Compound, Space group, Case, Method, Theoretical energy gap [eV], experiment
Ti2Nb2In, C2/m, "(010) surface, 11.1 Å film", HSE06, 0.00, -
Ni2AuCu8, -, "slab model of the (001) surface, about 11 Å thick (on the ordered crystal's own axes), with Ag for the outermost Cu", HSE06, 0.00, -
Ni3Si (trinickel silicide), I4/mmm, "(100) surface plane, 8.7 Å film", HSE06, 0.00, "bulk Ni3Si (Pm-3m): band gap = 0 eV (metallic, no gap)"
SrY2Ni4Ga2, C2/m, "(010) surface plane, 6.1 Å film", PBEsol, 0.00, -
PbCd3S4, Cm, -, HSE06, 2.02, -
Ti5Ru6As, -, "slab model of the (001) surface, about 13 Å thick (on the ordered crystal's own axes), with Hf for the outermost Ti", HSE06, 0.00, -
Ba2N (dibarium nitride), R-3m, "(10-11) surface plane, 16.8 Å film", r²SCAN+D3(BJ), 0.00, "bulk Ba2N (R-3m): band gap = 0 eV (metallic, no gap)"
Hg4S3Se, Pmn21, -, HSE12, 0.59, -